At the LDA level, Zn3Cd3STe5 (space group Cm, no. 8) shows a volume of 28.7 Å³/atom.
According to r2SCAN, ordered Cd0.75Zn0.25S (space group Cm, no. 8) (-2.4% uniaxial deformation along [100]) has a volume of 23.7 Å³/atom.
According to r2SCAN, intermetallic BaPb3 (space group R-3m, no. 166) has a volume of 34.3 Å³/atom.
According to LDA, sodium indium bromide (NaInBr4) (space group P3m1, no. 156) has a volume of 25.7 Å³/atom. In the lab, NaInBr4 (P212121) shows a volume of 32.80 Å³/atom (diffraction).
At the PBE level, CdZnAs4 (space group F222) shows a volume of 24.1 Å³/atom.
According to PBE, tungsten molybdenum nitride (W2Mo5N7) (space group P-6m2, no. 187) (ε_biax = -1.5% in the (0001) plane) has a volume of 10.1 Å³/atom.
At the GFN1-xTB (tight binding) level, WNbSe2S2 (space group P3m1, no. 156) shows a volume of 17.6 Å³/atom.
According to LDA, PbSnCs2Cl3Br3 (space group Pm, no. 6) (pressure: 3 GPa) has a volume of 30.3 Å³/atom.
At the GFN1-xTB (tight binding) level, CuPt-type In0.5Ga0.5P shows a volume of 24.1 Å³/atom.
According to r2SCAN, ordered Mg0.1Cd0.1Zn0.8Se (space group P3m1, no. 156) has a volume of 23.7 Å³/atom.
According to PET-OMat-S (machine-learned potential), ordered Sc0.25Ga0.75N (space group P-6m2, no. 187) has a volume of 12.0 Å³/atom.
At the MACE-MPA-0+D3(BJ) (machine-learned potential) level, Ca2K3SbO6 (space group Fddd, no. 70) (-2.4% uniaxial deformation along [010]) shows a volume of 14.8 Å³/atom.